orthorhombic BiCu (space group No. 51), under biaxial strain of -2% in the (001) plane; rev-vdW-DF2 (remark: doubtful); density of states within about 0.2 eV of the Fermi energy 0.333 states/eV per atom
hexagonal PbRhSc$_3$Y$_3$Si (space group No. 174), under biaxial strain of -2.4% in the (0001) plane; r2SCAN (remark: doubtful: the average over energy may be far from the value at the Fermi level itself, and can even change the other way); density of states within about 0.2 eV of the Fermi energy 0.973 states/eV per atom
Mn2Pd4InAs (space group R-3m); MACE-MPA-0 (machine-learned potential); ΔH$_f$ -0.33 eV atom⁻¹
C6H11NO2 (space group P-1), +1.5% uniaxial strain along [010]; HSE06+D3(BJ) (remark: doubtful: a label or description may not fit the structure that was computed); calculated E$_{gap}$ 6.58 eV
LuAg5 (space group C2/m); TM (remark: doubtful: it includes the strain energy of another functional's geometry); ΔH$_f$ -0.09 eV atom⁻¹
trigonal Sn$_2$GaAlBa$_2$H$_2$ (space group No. 156), +0.75% [0001] uniaxial strain; r2SCAN; electron effective mass 0.08 m₀
hexagonal Rn (space group No. 194); HSE06+BSE; binding energy E$_{bind}$ of the lowest momentum-direct exciton 1.093 eV; lowest dipole-allowed exciton energy 4.972 eV; index of refraction n at a wavelength of 589 nm accounting for electron-hole attraction 1.694
rhombohedral SnFeBiSrO$_6$ (space group No. 146); PBEsol (remark: not the ground state); bulk modulus 137 GPa
tetragonal ZnIr$_2$Fe (space group No. 123); WC; net magnetization 0.00 μB/atom
orthorhombic AgSbSe (space group No. 62); PET-OMat-S (machine-learned potential); volume per atom 30.2 Å³/atom
cubic TlCaO$_3$ (space group No. 221); optB88-vdW; ΔH$_f$ -1.28 eV atom⁻¹
monoclinic Co$_2$V$_3$ (space group No. 15); PBEsol; volume per atom 11.7 Å³/atom
monoclinic PtTiZr$_2$S$_8$ (space group No. 10), +3.6% [010] uniaxial strain; rev-vdW-DF2; volume per atom 21.0 Å³/atom
rhombohedral NiCaF$_6$ (space group No. 148), under biaxial strain of +1.2% in the (11$\bar{2}$0) plane; HSE06; calculated minimum direct energy gap 4.381 eV; median optical transition energy E$_{med}$ 6.971 eV; energy difference ΔE with respect to the unstrained lattice 0.144 meV atom⁻¹; average in-plane stress (σ$_{xx}$ + σ$_{yy}$)/2 (tensile > 0) 0.697 GPa
orthorhombic Ag$_3$PdLa$_4$ (space group No. 25), under biaxial strain of -1.5% in the (001) plane; vdW-DF2; density of states within about 0.2 eV of the Fermi energy 1.038 states/eV per atom
cubic PtV$_3$ (space group No. 221); PET-OMAD-S (machine-learned potential); volume per atom 13.5 Å³/atom; vs experimental value: volume 15.04 Å³/atom (diffraction)
tetragonal PtPd$_2$W (space group No. 139), under biaxial strain of +4.5% in the (001) plane; MS-B86bl; calculated E$_{gap}$ 0.00 eV
tetragonal Rh$_5$HfY$_4$ (space group No. 123), +0.5% [001] uniaxial strain; HLE17; density of states within about 0.2 eV of the Fermi energy 0.504 states/eV per atom
Fe3PdNi12 (space group P4/mmm); PBEsol; transverse sound velocity v$_t$ of the polycrystalline aggregate 3.320 km s⁻¹; θ$_D$^el 498.9 K
hexagonal Ga$_2$Cu$_2$ZrHf (space group No. 187), +0.5% [0001] uniaxial strain; r2SCAN; volume per atom 16.3 Å³/atom
triclinic C$_6$H$_8$B$_2$O$_4$ (space group No. 2), under biaxial strain of -1.2% in the (010) plane; mTASK; calculated E$_{gap}$ 4.39 eV
cubic Ni$_2$SiO$_4$ (space group No. 227), under 5 GPa pressure; PBEsol; electron effective mass 1.00 m₀
rhombohedral Ru$_2$MnMg (space group No. 166); HSEsol; net magnetization 0.33 μB/atom
tetragonal Ag$_5$Zr (space group No. 123); EAM (force field); volume per atom 18.2 Å³/atom
cubic Ir$_4$ErMg (space group No. 216); SCAN+rVV10; ΔH$_f$ -0.75 eV atom⁻¹
cubic Mo$_2$Ta (space group No. 227); PET-OMat-S (machine-learned potential); volume per atom 17.2 Å³/atom
hexagonal SnTe$_2$ (space group No. 194); rVV10; volume per atom 33.2 Å³/atom
MgCd2Sn2S5 (space group R-3m), on the lattice of MgCd2Sn2Se5; PBEsol; C33 77.80 GPa; C44 7.08 GPa; ν$_{VRH}$ 0.390; polycrystalline longitudinal elastic wave velocity v$_l$ 3.440 km s⁻¹; transverse sound velocity v$_t$ of the polycrystalline aggregate 1.459 km s⁻¹; θ$_D$^el 171.3 K
rhombohedral TaLa$_2$MgO$_6$ (space group No. 148), under biaxial strain of -2% in the (11$\bar{2}$0) plane; r2SCAN; unit-cell edge length c 12.98 angstrom; mass per unit volume 7.772 g/cm³; average nearest-neighbor distance ⟨d$_{NN}$⟩ 2.096 angstrom; shortest center-to-vertex distance in the La coordination polyhedron 2.404 angstrom; distance from La to its farthest first-shell neighbor 2.434 angstrom; perpendicular strain ε$_⊥$ along the (11$\bar{2}$0) normal 1.534 %
C12H16CdN2Se8 (space group C2/m); HSE06+D3(BJ); calculated E$_{gap}$ 1.74 eV
tetragonal Ag$_5$Ti$_2$ (space group No. 139), -1.5% [100] uniaxial strain; r2SCAN; volume per atom 17.1 Å³/atom
Au2Al3 (space group P-3m1); HSE06; volume per atom 17.6 Å³/atom